DFT results

| crystal | symmetry | method | volume [Å³/atom] | expt. |
|---|---|---|---|---|
| cubic Cs1 La3 Sn1 Te3 | Pm-3m | r2SCAN+rVV10 | 37.7 | - |
| tetragonal As7 Cs1 In8 Te2 | P-4m2 | DFT (r2SCAN) | 31.1 | - |
| trigonal Al7 Ba2 Cd1 Zr2 | P-3m1 | DFT (r2SCAN) | 26.9 | - |
| cubic As1 Li7 O2 | Fd-3m | DFT (r2SCAN) | 10.8 | - |
| monoclinic Mo2 Rh1 | P2_1/m | DFT (r2SCAN) | 15.0 | - |
| tetragonal Be5 O4 Te1 | P-42_1m | HSEsol | 10.1 | - |
| monoclinic Ni5 Sn1 | C2/m | DFT (r2SCAN) | 11.9 | - |
| cubic O4 Se1 Sr1 | Ia-3d | DFT-PBEsol | 15.4 | O4 Se1 Sr1 (P21/c): volume = 14.52 Å³/atom (diffraction) |
| PbVO4 | C2/c | r2SCAN+U | 16.2 | - |
| trigonal Bi4 Ge1 Te4 | P-3m1 | r2SCAN+D4 | 33.3 | - |
| rhombohedral Cu31 Dy1 O48 | R3 | hybrid DFT (HSE06) | 9.5 | - |
| triclinic Ba7 Ca8 Li1 O32 | P1 | PBE0 | 14.7 | - |
| Co2Ni2Cu | R3m | DFT (r2SCAN) | 10.8 | - |
| orthorhombic Ge18 Rb1 Te2 Y20 | Cmmm | DFT (r2SCAN) | 24.3 | - |
| orthorhombic Be1 F4 K2 | Pnma | DFT (r2SCAN) | 14.3 | volume = 14.41 Å³/atom (diffraction) |
| RbCl·H2O | Pmm2 | r2SCAN+rVV10 | 20.0 | - |